In5P2As2Sb (space group Cm), +0.8% uniaxial strain along [100] / PET-OMAD-S (machine-learned potential) (remark: without LO-TO splitting) / highest phonon wavenumber at q = 0 (without LO–TO splitting) 308 1/cm
NbWPt2 (space group Pmmm) / SevenNet-0 (machine-learned potential) (remark: without LO-TO splitting) / highest phonon wavenumber at q = 0 (without LO–TO splitting) 158 1/cm
NaLi₃B₂F₁₀ (space group C2/m, No. 12), -0.5% equibiaxial strain in (001) / DFT (PBEsol) (remark: without LO-TO splitting) / highest phonon wavenumber at q = 0 (without LO–TO splitting) 1077 1/cm
IrAsTe (space group Pmn2₁, No. 31) / r2SCAN meta-GGA (remark: without LO-TO splitting) / highest phonon wavenumber at q = 0 (without LO–TO splitting) 268 1/cm
cadmium zirconate (CdZrO₃) (space group Pnma, No. 62) / r2SCAN+D3(BJ)-ATM (remark: without LO-TO splitting) / highest phonon wavenumber at q = 0 (without LO–TO splitting) 758 1/cm
Ti₂PdSi₂ (space group Immm, No. 71) / HSE06 hybrid DFT (remark: without LO-TO splitting) / highest phonon wavenumber at q = 0 (without LO–TO splitting) 507 1/cm
NiCuTe (space group F4̄3m, No. 216), pressure: 5 GPa / HSE06 hybrid DFT (remark: without LO-TO splitting) / highest phonon wavenumber at q = 0 (without LO–TO splitting) 237 1/cm
Mg₃Pb₄S₇ (space group R3̄m, No. 166), under uniaxial strain of +0.75% in the [0001] direction / r2SCAN meta-GGA (remark: without LO-TO splitting) / highest phonon wavenumber at q = 0 (without LO–TO splitting) 333 1/cm
Ti₂CSi MAX phase / DFT (PBEsol) (remark: without LO-TO splitting) / highest phonon wavenumber at q = 0 (without LO–TO splitting) 649 1/cm
Hg₂Zn₄S₃Se₃ (space group P3m1, No. 156) / HSE06 hybrid DFT (remark: without LO-TO splitting) / highest phonon wavenumber at q = 0 (without LO–TO splitting) 328 1/cm
MoO₂I₂ (space group C2/c, No. 15) / rVV10 (remark: without LO-TO splitting) / highest phonon wavenumber at q = 0 (without LO–TO splitting) 767 1/cm
diiron phosphide (Fe₂P) (space group I4/mcm, No. 140) / DFT (PBEsol) (remark: without LO-TO splitting) / highest phonon wavenumber at q = 0 (without LO–TO splitting) 481 1/cm
PtNiCuAl₃ (space group P3m1, No. 156) / EAM (force field) (remark: without LO-TO splitting) / highest phonon wavenumber at q = 0 (without LO–TO splitting) 293 1/cm
HfMn2O6 (space group P-31m) / DFT (PBEsol) (remark: not the ground state; without LO-TO splitting) / highest phonon wavenumber at q = 0 (without LO–TO splitting) 761 1/cm
magnesium peroxide (MgO₂) (space group Pa3̄, No. 205), under uniaxial strain of +3% in the [001] direction / WC (remark: without LO-TO splitting) / highest phonon wavenumber at q = 0 (without LO–TO splitting) 883 1/cm
AuIn (space group P6₃/mmc, No. 194) / DFT (PBEsol) (remark: without LO-TO splitting) / highest phonon wavenumber at q = 0 (without LO–TO splitting) 157 1/cm
CoAgTe4 (space group P2/m), at 0.5 GPa / DFT-LDA (remark: without LO-TO splitting) / highest phonon wavenumber at q = 0 (without LO–TO splitting) 245 1/cm
HfWO₅ (space group Amm2, No. 38) / MACE-MPA-0 (machine-learned potential) (remark: without LO-TO splitting) / highest phonon wavenumber at q = 0 (without LO–TO splitting) 833 1/cm
InAlP₂ (space group P4̄m2, No. 115), pressure: 0.5 GPa / GFN1-xTB (tight binding) (remark: without LO-TO splitting) / highest phonon wavenumber at q = 0 (without LO–TO splitting) 381 1/cm
MgBe₂P₂ (space group P3̄m1, No. 164), in the MgBe₂As₂ lattice / r2SCAN meta-GGA (remark: without LO-TO splitting) / highest phonon wavenumber at q = 0 (without LO–TO splitting) 484 1/cm
GaAl2N3 (space group P63mc), at 16 GPa / r2SCAN meta-GGA (remark: without LO-TO splitting) / highest phonon wavenumber at q = 0 (without LO–TO splitting) 930 1/cm
Li3LaBi2 (space group P-3m1) / LC-ωPBE (remark: without LO-TO splitting) / highest phonon wavenumber at q = 0 (without LO–TO splitting) 370 1/cm
CuInBi (space group P6₃mc, No. 186) / HISS (remark: without LO-TO splitting) / highest phonon wavenumber at q = 0 (without LO–TO splitting) 141 1/cm
potassium dichloroargentate (KAgCl₂) (space group R3̄m, No. 166) / DFT (PBEsol) (remark: without LO-TO splitting) / highest phonon wavenumber at q = 0 (without LO–TO splitting) 337 1/cm
Ti₂Fe₃P₂ (space group R3m, No. 160), in the Ti₂Ru₃P₂ lattice / r2SCAN meta-GGA (remark: without LO-TO splitting) / highest phonon wavenumber at q = 0 (without LO–TO splitting) 302 1/cm
Li₂HgSiS₃Se (space group Cm, No. 8) / r2SCAN meta-GGA (remark: without LO-TO splitting) / highest phonon wavenumber at q = 0 (without LO–TO splitting) 522 1/cm
V₃PdN (space group Pm3̄m, No. 221) / PET-MAD-S 1.6 (machine-learned potential) (remark: without LO-TO splitting) / highest phonon wavenumber at q = 0 (without LO–TO splitting) 743 1/cm
GaB₂P₃ (space group Imm2, No. 44) / DFT (PBEsol) (remark: without LO-TO splitting) / highest phonon wavenumber at q = 0 (without LO–TO splitting) 742 1/cm
Cd5HgS4Se2 (space group P-3m1) / PET-OMAD-S (machine-learned potential) (remark: without LO-TO splitting) / highest phonon wavenumber at q = 0 (without LO–TO splitting) 244 1/cm
SrGa₂B₂N (space group I4/mmm, No. 139) / DFT (PBEsol) (remark: without LO-TO splitting) / highest phonon wavenumber at q = 0 (without LO–TO splitting) 1316 1/cm
PdCu₂ (space group C2/m, No. 12), under uniaxial strain of -1.2% in the [100] direction / DFT (PBEsol) (remark: without LO-TO splitting) / highest phonon wavenumber at q = 0 (without LO–TO splitting) 253 1/cm
zinc-blende AlAs (space group F-43m), +3% shear strain between [001] and [110] / r2SCAN meta-GGA (remark: without LO-TO splitting) / highest phonon wavenumber at q = 0 (without LO–TO splitting) 362 1/cm [experiment: unstrained AlAs (zinc blende, F-43m): highest zone-centre phonon 363 cm⁻¹ (Raman)]